How well do first-principles methods describe VF4 (P21/c)?

### Volume
| source | value | notes |
|---|---|---|
| r2SCAN+rVV10 | 12.05 Å³/atom | calculated |
| r2SCAN+U | 12.77 Å³/atom | calculated |
| vdW-DF2 | 13.09 Å³/atom | calculated |
| PBE+D3(BJ) | 13.09 Å³/atom | calculated |
| rVV10 | 12.57 Å³/atom | calculated |
| r2SCAN+D3(BJ) | 12.09 Å³/atom | calculated |
| r2SCAN meta-GGA | 12.76 Å³/atom | calculated |
| r2SCANh | 12.76 Å³/atom | calculated |
| r2SCAN+U+rVV10 | 12.06 Å³/atom | calculated |
| measured | 12.83 Å³/atom | diffraction |